Simulation summary

GGA-PBEsol predicts that the Ti-Ni compound Ti3Ni13 (P4/mmm) has a bulk modulus of 218 GPa.
r²SCAN gives hafnium zirconium oxide (HfZr3O8) (I-42m) a calculated density of 7.14 g/cm³, an energy above the lowest-energy combination of other phases of 32 meV/atom and a cohesive energy of 7.57 eV/atom.
GGA-PBEsol gives Y6In2O (Fm-3m) an average volume per atom of 24.3 Å^3/atom.
r²SCAN gives AgCuInGaTe4 (I-4) a calculated density of 5.90 g/cm³, an energy above the lowest-energy combination of other phases of 6 meV/atom and a cohesive energy of 2.99 eV/atom.
r²SCAN predicts that a (100) slab of Ag2SnTe2Se (Cmc21) has a surface energy σ of 0.14 J/m².
r²SCAN+U with the gap of HSE06, with independent particles gives sodium copper iron oxide (Na3CuFe2O6) (C2/m) a film k at 248 nm of 0.67 and a Re(ñ) of the film at 248 nm of 2.02.
r²SCAN, at 300 K with vibrations predicts that the Y-Cu-Zn compound YCu4Zn8 (I4/mmm) has a r2SCAN volume at 300 K including vibrational effects of 14.46 Å^3/atom.
r²SCAN+rVV10 gives a (010) slab of Cs-Hg-Bi compound CsHg3Bi (Cmcm) an E_vac − E_F of 2.65 eV.
HSE gives silver zinc gallium sulfide (AgZnGaS3) (I-42d) an electronic part of the relative permittivity (ε_el) of 5.57, a frequency of the softest optical mode at the Brillouin-zone center of 39 cm-1 and a highest Γ-point phonon frequency including LO–TO splitting of 388 cm-1.
r²SCAN predicts that Zr4CN3 (R-3m) has a second-highest principal plasma energy divided by the highest of 1, a solar absorptivity of a planar surface of 25 %, a luminous transmittance in daylight (10 nm film) of 77 %, a Q_LSP (−ε′/ε″) at 633 nm of 4.76, a 633 nm reflectivity of 88 % and a reflectance contrast between polarisations at 633 nm of 0 points.
Boltzmann equation in PET-MAD, on a structure that the potential relaxed and DFT didn't, with Ge's mass set to 47.9 gives GeC2O6 (Pa-3) (temperature: 300, mass of: Ge, mass: 47.9) a direction-averaged lattice thermal conductivity κ_lat at 300 K from the phonon BTE with a machine learning potential and one element's atomic mass altered of 5.12 W/(m K), a lattice thermal conductivity along the most conductive direction at 300 K from the Boltzmann transport equation (machine-learned potential, atomic mass of one element changed) of 5.12 W/(m K), a smallest principal value of the MLIP-based BTE lattice thermal conductivity tensor at 300 K with the mass of one element artificially altered of 5.12 W/(m K), a κ_L,max/κ_L,min at 300 K with the mass of one element altered (MLIP, BTE) of 1.00, a mean lattice thermal conductivity κ_l at 300 K from Boltzmann transport using an ML potential, with all elements monoisotopic and one assigned a different mass of 5.14 W/(m K) and a mean relative phonon linewidth at 300 K (BTE, machine-learning potential, one element's mass changed) of 2.00 %.
DD-r²SCANH with spin-orbit coupling gives Mg2GaPN4 (Pmn21) a smallest vertical gap relative to the band gap E_g, both from DD-r2SCANH of 0.00 eV.
Boltzmann equation in the hybrid HSE06 gives silver magnesium oxide (Ag2MgO4) (I41/amd) a relative weight of the Wigner coherence term in κ_lat at 300 K (BTE with the HSE06 hybrid functional) of 1.89 %, a lattice thermal conductivity anisotropy ratio κ_max/κ_min at 300 K (BTE, HSE06) of 7.29, a κ_L along the lowest-κ direction at 300 K (HSE06, BTE) of 4.90 W/(m K), a mode-averaged phonon linewidth normalized by frequency at 300 K with the HSE06 hybrid functional of 1.1 % and an average lattice thermal conductivity at 300 K (HSE06) of 25.46 W/(m K).
r²SCAN+U, with HSE06's ε∞ gives gadolinium titanium tantalum oxide (GdTiTaO6) (P312) a highest Γ-point phonon frequency including LO–TO splitting of 760 cm-1 and a greatest of the three principal refractive indices of 2.15.
the bands' velocities (r²SCAN, with PBEsol's spin-orbit correction) gives HfW7 (Im-3m) an ω_p (r2SCAN + SOC correction, if any) of 5.74 eV.
r²SCAN+U+rVV10 gives samarium copper oxide (SmCuO2) (R-3m) an E_form of -2.56 eV/atom.
r²SCAN gives holmium manganese germanide (HoMnGe) (Pnma) an average volume per atom of 19.5 Å^3/atom. In the lab, it shows a volume of 19.36 Å³/atom (diffraction).
PBE0 gives SrHfGeO5 (C2/c) a static relative permittivity of 14.9.
r²SCAN+rVV10 gives a (113) slab of strontium cadmium bismuth hydride (SrCdBiH) (P4/nmm) a surface energy σ of 0.68 J/m².
r²SCAN gives a (401) slab of Fe-Co-Ga compound Fe8Co2Ga (C2/m) a surface energy σ of 2.42 J/m².
ensemble Monte Carlo (on r²SCAN's valleys corrected by HSE06, with an input set by hand) gives Ag2MgGeS4 (I-4) (bands: hse06, direction: fastest, kelvin: 300, field: 100, length: 50, mass: 0.24, screening: 0.07) (remark: with an input chosen by hand) a transient electron drift velocity averaged over the initial 50 nm at 100 kV/cm of 1.48 10⁷ cm/s and a Monte Carlo electron mobility along the field of 270 cm²/Vs.
r²SCAN gives cesium gadolinium zinc oxide (CsGdZnO3) (Cmcm) a magnetic moment of 0.00 μ_B/atom.
r²SCAN gives copper manganese titanium sulfide (CuMnTiS4) (Imma) a calculated density of 3.94 g/cm³, an energy above the lowest-energy combination of other phases of 3 meV/atom, a cohesive energy of 4.45 eV/atom and a density of states at the Fermi level of 0.27 per eV per atom.
Boltzmann equation in the hybrid HSE06 predicts that zirconium aluminum nitride (Zr3Al3N) (Fd-3m) (remark: without scattering by electrons; metallic, and in good metals electrons carry most of the heat; the lattice part leaves out scattering by electrons, so may be too high) has a lattice thermal conductivity anisotropy ratio κ_max/κ_min at 300 K (BTE, HSE06) of 1.00, a κ_L along the lowest-κ direction at 300 K (HSE06, BTE) of 8.83 W/(m K) and an average lattice thermal conductivity at 300 K (HSE06) of 8.83 W/(m K).